Relaxed structures from a DFT study of interstitial Co in Bi2Te3 (R-3m)

They can include metastable forms and reference structures, such as a clean host or a free molecule. Learned potentials proposed many of the starting structures, and made any amorphous part.

A periodic cell (Bi38CoTe57, charge +2, atomic moments summing to 2.6 μB), relaxed in r2SCAN+rVV10:
96
Lattice="-4.3949 10.1496 -10.4599 -15.3822 3.8061 0 -4.3949 12.687 10.4599" pbc="T T T"
Te -19.769 13.957 -10.414
Bi -6.565 8.899 -8.388
Bi -17.562 12.688 -8.376
Bi -13.17 12.687 -8.377
Bi -8.787 12.702 -8.385
Te -4.39 7.627 -6.662
Te -15.371 11.415 -6.671
Te -10.979 11.422 -6.658
Te -6.59 11.428 -6.67
Te -17.575 15.229 -6.667
Te -13.18 15.22 -6.669
Te -8.793 15.231 -6.672
Te -6.584 6.341 -3.76
Te -4.406 10.159 -3.761
Te -15.378 13.949 -3.769
Te -10.973 13.971 -3.767
Te -6.59 13.959 -3.751
Te -17.583 17.744 -3.773
Te -13.201 17.79 -3.755
Te -10.977 6.346 -3.72
Te -17.555 10.154 -3.736
Te -13.184 10.16 -3.724
Te -8.785 10.153 -3.75
Te -8.783 17.776 -3.733
Bi -4.382 5.043 -2.073
Bi -17.597 12.714 -2.061
Bi -15.395 16.46 -2.058
Bi -11.022 16.522 -2.07
Bi -17.598 20.275 -2.081
Bi -8.755 5.077 -2.025
Bi -10.97 8.898 -2.021
Bi -6.594 8.882 -2.036
Bi -13.148 12.718 -2.047
Bi -8.783 12.691 -2.037
Bi -19.782 16.498 -2.034
Bi -6.589 16.495 -2.038
Bi -13.117 5.113 -1.926
Bi -15.367 9.039 -1.895
Bi -13.274 20.263 -1.935
Bi -8.767 20.261 -1.933
Te -10.967 3.809 0.034
Te -6.582 3.798 0.014
Te -2.201 3.814 0.028
Te -13.173 7.624 0.033
Te -8.784 7.609 0.018
Te -4.388 7.567 -0.009
Te -15.378 11.421 -0.01
Te -10.99 11.43 0.017
Te -6.595 11.423 0
Te -17.562 15.227 0.004
Te -13.195 15.232 0.014
Te -8.833 15.256 -0.001
Te -19.759 19.041 0.007
Te -10.992 19.028 0.026
Te -15.342 19.061 -0.031
Te -21.966 22.828 0.036
Te -17.569 22.835 -0.012
Te -13.191 22.84 0.028
Bi -4.411 9.985 1.944
Bi -6.74 14.028 1.943
Bi -6.611 6.321 2.049
Bi -8.792 10.148 2.042
Bi -17.54 17.807 2.005
Bi -15.375 6.347 2.083
Bi -10.982 6.353 2.085
Bi -17.575 10.138 2.098
Bi -13.176 10.164 2.089
Bi -11.017 13.947 2.055
Bi -15.396 14.015 2.101
Bi -13.152 17.741 2.073
Bi -8.797 17.78 2.087
Bi -19.779 21.558 2.078
Bi -15.326 21.559 2.143
Te -19.801 16.481 3.495
Te -15.375 8.889 3.798
Te -10.98 8.895 3.786
Te -6.59 8.875 3.758
Te -17.594 12.692 3.772
Te -13.196 12.697 3.791
Te -8.793 12.697 3.758
Te -15.39 16.517 3.79
Te -10.991 16.488 3.795
Te -6.597 16.492 3.773
Te -17.572 20.292 3.788
Te -13.168 20.289 3.805
Co -19.741 16.514 5.995
Te -15.382 11.439 6.723
Te -10.968 11.409 6.714
Te -6.517 11.451 6.719
Te -17.607 15.249 6.736
Te -13.175 15.21 6.734
Te -8.75 15.204 6.704
Te -19.759 18.991 6.738
Bi -10.949 13.96 8.413
Bi -6.593 13.977 8.538
Bi -15.239 13.899 8.573

A periodic cell (Bi20CoTe30, charge +2, atomic moments summing to 2.6 μB), relaxed in r2SCAN+rVV10 with forces of up to 0.28 eV/Å left:
51
Lattice="-10.9873 3.8061 0 -2.1975 6.3435 -10.4599 -2.1975 -8.8809 -10.4599" pbc="T T T"
Te -15.307 1.245 -20.911
Bi -13.163 -0.049 -18.828
Bi -8.775 -0.018 -18.623
Te -13.179 2.498 -17.124
Te -11.032 -1.355 -17.043
Te -6.551 -1.35 -17.046
Te -8.809 2.534 -17.037
Te -13.091 -2.498 -14.319
Te -8.767 -2.455 -14.322
Te -4.301 -2.462 -14.319
Te -10.978 1.3 -14.262
Te -6.571 1.309 -14.279
Te -13.157 5.115 -14.286
Te -8.797 5.07 -14.307
Bi -10.937 -3.781 -12.557
Bi -6.547 -3.562 -12.573
Bi -6.597 3.796 -12.556
Bi -13.162 0.006 -12.539
Bi -8.788 0.037 -12.518
Bi -4.368 0.045 -12.529
Bi -11.009 3.794 -12.52
Bi -13.189 7.602 -12.545
Co -6.614 -6.384 -11.452
Te -8.717 -5.094 -10.462
Te -4.455 -5.125 -10.473
Te -10.981 -1.3 -10.47
Te -6.579 -1.253 -10.483
Te -2.217 -1.303 -10.472
Te -8.781 2.544 -10.47
Te -4.397 2.55 -10.486
Te -11.006 6.318 -10.455
Te -6.575 6.386 -10.487
Bi -2.173 -6.402 -8.397
Bi -8.764 -2.522 -8.389
Bi -4.404 -2.536 -8.364
Bi -10.998 1.236 -8.432
Bi -2.224 1.225 -8.439
Bi -6.597 1.288 -8.396
Bi -8.814 5.039 -8.399
Bi -4.347 5.063 -8.403
Te -2.216 -3.86 -6.678
Te -8.812 -0.037 -6.668
Te -2.211 3.74 -6.683
Te -11.013 3.754 -6.693
Te -6.586 3.76 -6.667
Te -4.415 -0.032 -6.648
Te -2.167 -1.294 -3.871
Te -8.799 2.593 -3.874
Te -4.346 2.549 -3.666
Bi -6.771 1.177 -2.132
Bi -1.996 1.156 -2.132

A periodic cell (Bi20CoTe30, charge +2, atomic moments summing to 2.6 μB), relaxed in r2SCAN+rVV10 with forces of up to 0.14 eV/Å left:
51
Lattice="-10.9873 3.8061 0 -2.1975 6.3435 -10.4599 -2.1975 -8.8809 -10.4599" pbc="T T T"
Co -6.557 -1.318 -20.088
Bi -13.196 -0.001 -18.819
Bi -8.949 0.141 -18.808
Te -6.605 -1.263 -17.331
Te -11.04 -1.287 -17.067
Te -13.141 2.506 -17.051
Te -4.369 -2.479 -14.268
Te -13.111 -2.428 -14.346
Te -8.737 -2.447 -14.251
Te -6.543 1.301 -14.297
Te -13.13 5.128 -14.267
Te -10.931 1.337 -14.234
Bi -10.97 -3.729 -12.571
Bi -4.361 -0.003 -12.553
Bi -6.56 3.815 -12.57
Bi -6.606 -3.767 -12.517
Bi -13.129 0.062 -12.523
Bi -8.734 0.062 -12.49
Bi -10.948 3.858 -12.496
Bi -13.178 7.62 -12.539
Te -2.209 -8.852 -10.481
Te -8.837 -5.029 -10.483
Te -10.935 -1.219 -10.473
Te -13.164 2.545 -10.457
Te -4.38 2.534 -10.454
Te -8.74 2.588 -10.456
Te -10.967 6.393 -10.458
Te -6.551 6.383 -10.474
Te -4.384 -5.113 -10.428
Te -6.555 -1.265 -10.441
Bi -8.755 -2.503 -8.39
Bi -4.361 -2.505 -8.364
Bi -6.596 1.24 -8.393
Bi -2.167 1.249 -8.413
Bi -10.936 1.301 -8.41
Bi -4.411 4.837 -8.377
Bi -8.795 5.087 -8.381
Bi -1.994 -6.214 -8.31
Te -10.974 3.794 -6.658
Te -6.597 -3.766 -6.597
Te -2.157 -3.766 -6.6
Te -8.792 -0.022 -6.641
Te -4.389 -0.022 -6.645
Te -2.197 3.743 -6.616
Te -6.656 3.751 -6.612
Te -2.153 -1.237 -3.877
Te -4.41 2.642 -3.879
Te -6.551 -1.198 -3.795
Te -8.77 2.603 -3.815
Bi -2.185 1.32 -2.306
Bi -6.595 1.348 -2.079

A periodic cell (Bi20CoTe30, charge +3), relaxed in r2SCAN+rVV10 with forces of up to 0.28 eV/Å left:
51
Lattice="-10.9873 3.8061 0 -2.1975 6.3435 -10.4599 -2.1975 -8.8809 -10.4599" pbc="T T T"
Te -4.406 -2.543 -20.857
Bi -13.164 -0.001 -18.817
Bi -8.778 0.032 -18.779
Te -10.994 -1.311 -17.07
Te -6.632 -1.314 -17.054
Te -13.226 2.484 -17.053
Te -8.829 2.517 -17.037
Te -13.099 -2.83 -14.404
Te -6.638 1.31 -14.25
Te -13.196 5.164 -14.276
Te -8.768 -2.514 -14.225
Te -4.379 -2.462 -14.214
Te -11.004 1.315 -14.234
Te -8.81 5.166 -14.2
Bi -13.166 7.668 -12.553
Bi -6.575 -3.771 -12.478
Bi -8.825 -0.001 -12.497
Bi -4.444 0.08 -12.499
Bi -11.031 3.875 -12.543
Bi -10.902 -3.775 -12.407
Bi -13.204 0.231 -12.362
Bi -6.785 3.731 -12.436
Te -2.229 -1.287 -10.477
Te -6.625 6.393 -10.468
Te -8.796 -5.059 -10.397
Te -4.402 -5.102 -10.444
Te -11.008 -1.275 -10.402
Te -6.614 -1.253 -10.421
Te -8.841 2.526 -10.436
Te -4.43 2.577 -10.448
Te -11.057 6.344 -10.439
Bi -2.216 -6.421 -8.358
Bi -4.446 -2.547 -8.355
Bi -6.656 1.266 -8.411
Bi -8.723 5.141 -8.371
Bi -8.8 -2.556 -8.336
Bi -11.019 1.091 -8.339
Bi -2.346 1.377 -8.332
Bi -4.352 5.061 -8.279
Te -11.051 3.771 -6.72
Te -2.255 -3.864 -6.602
Te -8.827 -0.042 -6.592
Te -4.456 -0.033 -6.607
Te -6.626 3.768 -6.631
Te -2.233 3.768 -6.55
Co -11.201 3.605 -4.291
Te -2.385 -1.237 -3.963
Te -8.894 2.745 -3.913
Te -4.399 2.564 -3.731
Bi -2.137 1.351 -2.003
Bi -6.477 1.241 -1.863

A periodic cell (Bi20CoTe30, charge +1, atomic moments summing to 1.9 μB), relaxed in r2SCAN+rVV10 with forces of up to 0.14 eV/Å left:
51
Lattice="-10.9873 3.8061 0 -2.1975 6.3435 -10.4599 -2.1975 -8.8809 -10.4599" pbc="T T T"
Bi -13.203 -0.007 -18.851
Bi -8.803 0.019 -18.802
Te -11.021 -1.305 -17.093
Te -6.644 -1.314 -17.071
Te -13.235 2.48 -17.078
Te -8.84 2.505 -17.053
Te -13.128 -2.465 -14.325
Te -8.784 -2.496 -14.243
Te -4.392 -2.484 -14.208
Te -11.011 1.31 -14.221
Te -6.622 1.324 -14.223
Te -13.205 5.108 -14.24
Te -8.787 5.14 -14.192
Bi -10.993 -3.77 -12.492
Bi -6.605 -3.785 -12.488
Bi -8.822 0.008 -12.491
Bi -4.442 0.037 -12.486
Bi -11.012 3.837 -12.511
Bi -13.202 7.588 -12.469
Bi -13.213 0.151 -12.357
Bi -6.698 3.783 -12.407
Te -6.58 6.383 -10.459
Te -8.828 -5.056 -10.427
Te -4.42 -5.088 -10.432
Te -11.016 -1.277 -10.409
Te -6.629 -1.273 -10.425
Te -2.235 -1.286 -10.446
Te -8.845 2.53 -10.431
Te -4.442 2.545 -10.419
Te -11.021 6.338 -10.432
Te -2.227 6.332 -10.443
Bi -2.229 -6.39 -8.369
Bi -8.815 -2.561 -8.351
Bi -4.439 -2.575 -8.381
Bi -11.023 1.16 -8.363
Bi -6.637 1.243 -8.373
Bi -8.755 5.105 -8.399
Bi -4.417 5.071 -8.355
Bi -2.288 1.327 -8.345
Te -11.03 3.793 -6.727
Te -2.264 -3.882 -6.626
Te -8.838 -0.058 -6.607
Te -4.451 -0.046 -6.635
Te -6.647 3.762 -6.628
Te -2.253 3.773 -6.602
Co -11.052 3.846 -4.185
Te -2.23 -1.283 -3.813
Te -8.808 2.58 -3.788
Te -4.402 2.579 -3.772
Bi -2.146 1.32 -2.103
Bi -6.529 1.272 -1.921

A periodic cell (Bi38CoTe57, charge +1, atomic moments summing to 1.9 μB), relaxed in r2SCAN+rVV10 with forces of up to 0.12 eV/Å left:
96
Lattice="-4.3949 10.1496 -10.4599 -15.3822 3.8061 0 -4.3949 12.687 10.4599" pbc="T T T"
Bi -17.586 12.689 -8.447
Bi -13.19 12.697 -8.431
Bi -8.796 12.699 -8.428
Te -4.385 7.62 -6.739
Te -15.382 11.423 -6.745
Te -10.985 11.426 -6.739
Te -6.589 11.419 -6.736
Te -17.575 15.217 -6.741
Te -13.183 15.225 -6.731
Te -8.788 15.223 -6.732
Te -10.966 6.385 -3.726
Te -6.583 6.371 -3.732
Te -17.562 10.2 -3.706
Te -13.198 10.186 -3.696
Te -8.784 10.172 -3.726
Te -4.401 10.183 -3.728
Te -15.383 13.979 -3.734
Te -10.982 13.98 -3.735
Te -6.588 13.971 -3.729
Te -17.579 17.776 -3.739
Te -13.199 17.803 -3.716
Te -8.786 17.764 -3.729
Bi -17.582 20.31 -2.051
Bi -13.127 5.137 -2.003
Bi -8.761 5.099 -2.034
Bi -4.374 5.088 -2.048
Bi -10.969 8.92 -2.023
Bi -6.582 8.904 -2.027
Bi -17.583 12.745 -2.032
Bi -13.157 12.732 -2.033
Bi -8.772 12.705 -2.03
Bi -19.766 16.521 -2.028
Bi -15.381 16.499 -2.039
Bi -10.993 16.517 -2.044
Bi -6.576 16.505 -2.035
Bi -13.235 20.306 -1.951
Bi -8.791 20.283 -2.016
Bi -15.381 9.021 -1.909
Te -10.979 3.824 -0.008
Te -6.583 3.811 -0.012
Te -2.196 3.785 -0.019
Te -13.176 7.63 0.006
Te -8.786 7.622 -0.003
Te -4.388 7.609 -0.005
Te -15.382 11.449 0.001
Te -10.986 11.439 0.004
Te -6.587 11.437 -0.002
Te -13.19 15.246 0.002
Te -8.808 15.248 -0.01
Te -17.578 15.259 0.016
Te -19.769 19.045 0.004
Te -10.976 19.042 -0.009
Te -15.366 19.058 -0.015
Te -21.982 22.847 -0.019
Te -17.561 22.847 -0.017
Te -13.158 22.87 -0.014
Bi -15.387 6.332 2.021
Bi -10.991 6.346 2.035
Bi -6.61 6.331 2.014
Bi -17.588 10.129 2.033
Bi -4.414 10.075 1.991
Bi -13.183 10.155 2.047
Bi -8.797 10.152 2.014
Bi -11.01 13.963 2.024
Bi -6.675 13.999 1.988
Bi -17.569 17.802 2.03
Bi -13.172 17.768 2.035
Bi -8.8 17.774 2.03
Bi -19.786 21.572 2.026
Bi -15.36 21.592 2.019
Bi -10.975 21.582 2.017
Bi -15.397 14.002 2.06
Te -19.808 16.495 3.641
Te -15.376 8.866 3.722
Te -10.976 8.883 3.726
Te -6.594 8.862 3.713
Te -17.579 12.674 3.719
Te -13.187 12.694 3.731
Te -8.798 12.694 3.72
Te -15.369 16.524 3.741
Te -10.98 16.501 3.731
Te -6.591 16.51 3.721
Te -17.562 20.332 3.718
Te -13.168 20.311 3.716
Co -19.792 16.55 6.213
Te -10.976 11.429 6.739
Te -6.588 11.383 6.65
Te -15.382 11.45 6.736
Te -13.178 15.235 6.745
Te -17.564 15.256 6.709
Te -8.773 15.253 6.709
Te -19.715 19.108 6.686
Bi -10.949 13.982 8.418
Bi -6.541 13.969 8.374
Bi -15.307 13.946 8.497
Te -19.772 16.501 10.434

A periodic cell (Bi20CoTe30, charge +1, atomic moments summing to 2 μB), relaxed in r2SCAN+rVV10:
51
Lattice="-10.9873 3.8061 0 -2.1975 6.3435 -10.4599 -2.1975 -8.8809 -10.4599" pbc="T T T"
Te -4.408 -2.552 -20.873
Bi -13.219 -0.035 -18.873
Bi -8.76 -0.02 -18.848
Te -11.007 -1.373 -17.099
Te -6.61 -1.314 -17.091
Te -13.212 2.47 -17.106
Te -8.801 2.479 -17.105
Te -13.11 -2.529 -14.277
Te -8.825 -2.541 -14.296
Te -10.966 1.33 -14.275
Te -6.587 1.293 -14.271
Te -13.178 5.134 -14.269
Te -4.377 -2.497 -14.24
Bi -6.604 3.812 -12.552
Bi -6.585 -3.831 -12.517
Bi -8.817 0.031 -12.521
Bi -4.403 0.023 -12.504
Bi -13.155 0.074 -12.494
Bi -10.987 3.844 -12.537
Bi -13.22 7.632 -12.526
Bi -10.979 -3.787 -12.44
Te -4.407 -5.08 -10.47
Te -13.18 2.524 -10.476
Te -8.793 2.51 -10.5
Te -11 6.357 -10.48
Te -6.588 6.355 -10.502
Te -8.785 -5.09 -10.433
Te -6.602 -1.258 -10.437
Te -10.988 -1.241 -10.412
Te -4.389 2.54 -10.446
Bi -8.807 5.054 -8.48
Bi -2.191 -6.355 -8.362
Bi -8.793 -2.577 -8.376
Bi -4.391 -2.563 -8.411
Bi -10.963 1.237 -8.39
Bi -6.624 1.194 -8.417
Bi -2.214 1.295 -8.394
Bi -4.41 5.083 -8.378
Te -4.419 -0.044 -6.672
Te -2.206 -3.836 -6.644
Te -8.814 -0.064 -6.637
Te -10.962 3.819 -6.618
Te -6.677 3.8 -6.642
Te -2.236 3.767 -6.641
Co -8.806 5.077 -5.211
Te -6.571 -1.206 -3.808
Te -2.186 -1.227 -3.823
Te -8.776 2.637 -3.821
Te -4.364 2.576 -3.813
Bi -2.188 1.257 -2.08
Bi -6.565 1.302 -2.04

A periodic cell (Bi20CoTe30, charge +2, net moment 3 μB), relaxed in HSE06 with forces of up to 0.23 eV/Å left:
51
Lattice="-10.9873 3.8061 0 -2.1975 6.3435 -10.4599 -2.1975 -8.8809 -10.4599" pbc="T T T"
Te -4.419 -2.539 -20.879
Bi -13.183 0.008 -18.856
Bi -8.787 0.023 -18.777
Te -11.013 -1.299 -17.114
Te -6.632 -1.315 -17.074
Te -13.235 2.483 -17.099
Te -8.833 2.507 -17.059
Te -13.156 -2.506 -14.225
Te -8.791 -2.511 -14.216
Te -4.382 -2.472 -14.185
Te -11.013 1.325 -14.212
Te -6.634 1.302 -14.225
Te -13.215 5.131 -14.214
Te -8.786 5.126 -14.171
Bi -6.594 -3.772 -12.484
Bi -8.834 -0.009 -12.515
Bi -4.459 0.037 -12.5
Bi -11.025 3.852 -12.531
Bi -10.947 -3.816 -12.432
Bi -6.784 3.698 -12.383
Bi -13.209 7.578 -12.397
Bi -13.209 0.216 -12.326
Te -2.233 -1.275 -10.453
Te -8.834 2.537 -10.463
Te -6.575 6.388 -10.475
Te -8.805 -5.071 -10.414
Te -4.414 -5.05 -10.417
Te -11.007 -1.305 -10.431
Te -6.629 -1.26 -10.418
Te -4.463 2.562 -10.432
Te -11.029 6.339 -10.432
Bi -2.237 -6.405 -8.365
Bi -4.455 -2.554 -8.371
Bi -11.057 1.04 -8.408
Bi -6.658 1.231 -8.36
Bi -2.365 1.384 -8.4
Bi -8.685 5.144 -8.436
Bi -8.805 -2.572 -8.348
Bi -4.376 5.057 -8.308
Te -11.021 3.784 -7.032
Te -2.261 -3.874 -6.637
Te -8.857 -0.068 -6.626
Te -4.459 -0.027 -6.647
Te -6.64 3.776 -6.649
Te -2.245 3.785 -6.609
Co -11.001 3.84 -4.448
Te -2.228 -1.21 -3.688
Te -8.788 2.573 -3.729
Te -4.405 2.573 -3.71
Bi -2.191 1.359 -1.985
Bi -6.489 1.219 -1.863

A periodic cell (Bi20CoTe30, charge +1, net moment 2 μB), relaxed in HSE06:
51
Lattice="-10.9873 3.8061 0 -2.1975 6.3435 -10.4599 -2.1975 -8.8809 -10.4599" pbc="T T T"
Te -4.398 -2.524 -20.904
Bi -13.174 -0.026 -18.881
Bi -8.762 -0.039 -18.863
Te -13.203 2.494 -17.169
Te -10.992 -1.298 -17.134
Te -6.609 -1.335 -17.135
Te -10.971 1.312 -14.26
Te -13.143 5.114 -14.25
Te -13.176 -2.504 -14.248
Te -8.78 -2.479 -14.248
Te -4.366 -2.472 -14.244
Te -6.576 1.362 -14.24
Te -8.715 5.086 -14.246
Bi -13.192 0.014 -12.551
Bi -10.993 -3.779 -12.505
Bi -6.59 -3.763 -12.537
Bi -8.824 0.019 -12.524
Bi -4.357 0.034 -12.499
Bi -10.975 3.796 -12.535
Bi -13.166 7.585 -12.521
Bi -6.576 3.827 -12.439
Te -8.782 -5.087 -10.483
Te -4.394 -5.101 -10.505
Te -10.975 -1.265 -10.451
Te -6.596 -1.253 -10.484
Te -13.173 2.551 -10.505
Te -10.995 6.341 -10.475
Te -8.794 2.525 -10.419
Te -4.383 2.523 -10.44
Te -6.588 6.371 -10.422
Bi -4.401 -2.555 -8.481
Bi -2.225 -6.425 -8.433
Bi -8.802 -2.511 -8.408
Bi -6.624 1.237 -8.427
Bi -2.157 1.249 -8.402
Bi -10.995 1.283 -8.387
Bi -4.393 5.032 -8.388
Bi -8.778 5.066 -8.375
Te -6.563 -3.805 -6.662
Te -2.263 -3.819 -6.676
Te -4.405 -0.087 -6.681
Te -8.826 -0.038 -6.678
Te -6.616 3.746 -6.681
Te -2.201 3.747 -6.681
Te -10.998 3.766 -6.664
Co -4.378 -2.539 -5.248
Te -2.218 -1.273 -3.804
Te -8.767 2.581 -3.76
Te -4.374 2.605 -3.793
Bi -2.223 1.31 -2.064
Bi -6.562 1.348 -2.035

A periodic cell (Bi20CoTe30, net moment 1 μB), relaxed in HSE06:
51
Lattice="-10.9873 3.8061 0 -2.1975 6.3435 -10.4599 -2.1975 -8.8809 -10.4599" pbc="T T T"
Bi -13.155 -0.03 -18.878
Bi -8.778 0.029 -18.871
Te -10.975 -1.304 -17.159
Te -6.614 -1.316 -17.167
Te -13.218 2.485 -17.183
Te -13.151 -2.46 -14.271
Te -8.771 -2.501 -14.272
Te -4.389 -2.481 -14.269
Te -10.958 1.313 -14.264
Te -13.165 5.095 -14.301
Te -6.611 1.31 -14.238
Te -8.753 5.118 -14.234
Bi -13.149 7.553 -12.593
Bi -6.595 -3.776 -12.533
Bi -10.981 -3.722 -12.478
Bi -8.796 -0.025 -12.539
Bi -4.405 -0.003 -12.507
Bi -13.178 0.061 -12.544
Bi -10.982 3.808 -12.537
Bi -6.668 3.77 -12.448
Te -13.181 -5.062 -10.454
Te -8.794 -5.057 -10.477
Te -4.387 -5.046 -10.488
Te -6.563 -1.285 -10.464
Te -11.011 -1.25 -10.476
Te -2.225 -1.237 -10.504
Te -4.381 2.523 -10.454
Te -10.978 6.339 -10.479
Te -6.584 6.35 -10.451
Te -8.825 2.511 -10.437
Bi -2.198 -6.498 -8.554
Bi -6.68 1.227 -8.488
Bi -8.718 5.096 -8.488
Bi -8.796 -2.506 -8.391
Bi -2.179 1.278 -8.388
Bi -4.417 5.036 -8.395
Bi -4.278 -2.536 -8.308
Bi -11.231 1.302 -8.284
Te -6.609 -3.822 -6.684
Te -8.841 -0.019 -6.669
Te -6.627 3.736 -6.72
Te -2.211 3.775 -6.684
Te -4.368 0.011 -6.593
Te -2.274 -4.029 -6.467
Te -10.957 3.924 -6.532
Co -2.077 -1.411 -6.365
Te -8.768 2.585 -3.788
Te -4.373 2.607 -3.801
Te -2.201 -1.24 -3.708
Bi -6.598 1.304 -2.069
Bi -2.175 1.381 -2.078

A periodic cell (Bi20CoTe30, charge -1), relaxed in HSE06:
51
Lattice="-10.9873 3.8061 0 -2.1975 6.3435 -10.4599 -2.1975 -8.8809 -10.4599" pbc="T T T"
Te -4.396 -2.503 -20.868
Bi -13.186 -0.011 -18.861
Bi -8.78 -0.023 -18.852
Te -11.008 -1.347 -17.145
Te -6.597 -1.304 -17.126
Te -13.186 2.543 -17.131
Te -8.849 2.483 -17.131
Te -10.985 1.179 -14.344
Te -6.586 1.347 -14.267
Te -13.15 -2.542 -14.237
Te -8.773 -2.537 -14.239
Te -4.346 -2.44 -14.249
Te -13.038 5.215 -14.242
Co -10.887 6.417 -12.881
Bi -13.157 0.014 -12.567
Bi -8.818 0.015 -12.579
Bi -6.682 3.897 -12.605
Bi -10.988 -3.834 -12.497
Bi -6.552 -3.786 -12.538
Bi -4.363 0.082 -12.528
Bi -11.002 3.81 -12.458
Bi -13.195 7.668 -12.419
Te -10.988 -1.276 -10.484
Te -6.577 -1.242 -10.491
Te -8.789 2.529 -10.481
Te -4.399 -5.089 -10.447
Te -8.774 -5.029 -10.424
Te -2.269 -1.284 -10.44
Te -4.461 2.541 -10.441
Te -6.566 6.298 -10.409
Te -11.035 6.335 -10.347
Bi -2.182 -6.342 -8.404
Bi -4.438 -2.57 -8.425
Bi -8.796 -2.519 -8.408
Bi -6.614 1.239 -8.418
Bi -2.268 1.229 -8.416
Bi -11.006 1.26 -8.428
Bi -8.787 5.037 -8.407
Bi -4.386 5.053 -8.368
Te -2.236 -3.815 -6.687
Te -4.481 -0.059 -6.686
Te -8.852 -0.014 -6.67
Te -11.048 3.742 -6.699
Te -2.182 3.75 -6.67
Te -6.595 3.751 -6.675
Te -2.279 -1.177 -3.861
Te -6.756 -1.15 -3.824
Te -4.303 2.648 -3.834
Te -8.767 2.477 -3.728
Bi -2.222 1.275 -2.118
Bi -6.523 1.342 -1.909

A periodic cell (Bi20CoTe30, charge -1), relaxed in HSE06 with forces of up to 0.11 eV/Å left:
51
Lattice="-10.9873 3.8061 0 -2.1975 6.3435 -10.4599 -2.1975 -8.8809 -10.4599" pbc="T T T"
Te -4.39 -2.507 -20.87
Bi -13.172 -0.023 -18.863
Bi -8.777 -0.014 -18.841
Te -11.001 -1.35 -17.125
Te -6.599 -1.298 -17.119
Te -8.847 2.479 -17.121
Te -13.19 2.558 -17.119
Te -10.982 1.072 -14.422
Te -4.343 -2.44 -14.254
Te -6.578 1.343 -14.267
Te -13.094 5.188 -14.269
Te -8.915 5.161 -14.261
Te -13.15 -2.559 -14.246
Te -8.76 -2.542 -14.236
Co -10.9 6.4 -12.855
Bi -13.148 0 -12.587
Bi -8.822 0.014 -12.597
Bi -6.661 3.884 -12.583
Bi -10.988 -3.806 -12.473
Bi -6.538 -3.778 -12.539
Bi -4.385 0.064 -12.506
Bi -11.043 3.732 -12.488
Bi -13.241 7.678 -12.421
Te -10.986 -1.272 -10.482
Te -6.585 -1.234 -10.487
Te -8.822 2.539 -10.507
Te -4.398 -5.089 -10.441
Te -8.765 -5.02 -10.429
Te -2.256 -1.278 -10.45
Te -4.452 2.546 -10.441
Te -6.574 6.305 -10.424
Te -11.011 6.349 -10.292
Bi -2.179 -6.346 -8.406
Bi -4.438 -2.575 -8.433
Bi -8.81 -2.521 -8.381
Bi -6.62 1.246 -8.427
Bi -2.265 1.231 -8.397
Bi -11 1.27 -8.413
Bi -8.777 5.051 -8.407
Bi -4.389 5.061 -8.357
Te -2.238 -3.805 -6.685
Te -8.852 0.003 -6.662
Te -4.497 -0.045 -6.7
Te -11.037 3.753 -6.683
Te -6.579 3.751 -6.662
Te -2.177 3.763 -6.667
Te -2.334 -1.153 -3.913
Te -4.279 2.662 -3.84
Te -8.761 2.527 -3.736
Bi -2.214 1.264 -2.14
Bi -6.48 1.389 -1.904

A periodic cell (Bi20CoTe30, charge +3), relaxed in HSE06:
51
Lattice="-10.9873 3.8061 0 -2.1975 6.3435 -10.4599 -2.1975 -8.8809 -10.4599" pbc="T T T"
Bi -13.162 -0.014 -18.883
Bi -8.743 -0.05 -18.839
Te -13.188 2.526 -17.194
Te -10.984 -1.271 -17.111
Te -6.597 -1.335 -17.137
Te -13.18 -2.494 -14.291
Te -8.793 -2.449 -14.29
Te -4.37 -2.429 -14.285
Te -10.983 1.324 -14.319
Te -13.107 5.115 -14.275
Te -6.572 1.547 -14.242
Bi -6.589 -3.71 -12.587
Bi -13.226 0.041 -12.633
Bi -8.875 0.026 -12.573
Bi -10.939 3.768 -12.614
Bi -11 -3.752 -12.519
Bi -4.313 0.067 -12.494
Bi -13.131 7.526 -12.523
Bi -6.573 3.843 -12.282
Te -4.4 -5.142 -10.579
Te -13.142 2.603 -10.588
Te -8.765 -5.094 -10.525
Te -10.934 -1.243 -10.461
Te -6.606 -1.204 -10.541
Te -11.034 6.361 -10.484
Te -2.213 -8.82 -10.414
Te -8.83 2.512 -10.355
Te -4.375 2.513 -10.401
Te -6.579 6.45 -10.364
Bi -4.41 -2.533 -8.659
Bi -2.247 -6.474 -8.48
Bi -8.834 -2.413 -8.416
Bi -6.67 1.241 -8.448
Bi -2.106 1.279 -8.37
Bi -4.39 5.021 -8.352
Bi -11.035 1.348 -8.327
Bi -8.742 5.076 -8.309
Te -6.414 -3.669 -6.651
Te -4.411 -0.231 -6.704
Te -8.863 0.003 -6.668
Te -6.612 3.738 -6.659
Te -2.187 3.755 -6.655
Te -2.431 -3.708 -6.645
Te -10.985 3.791 -6.622
Co -4.391 -2.515 -5.237
Te -2.37 -1.368 -3.831
Te -6.359 -1.324 -3.835
Te -4.382 2.646 -3.802
Te -8.779 2.588 -3.746
Bi -2.238 1.356 -2.107
Bi -6.535 1.436 -2.001
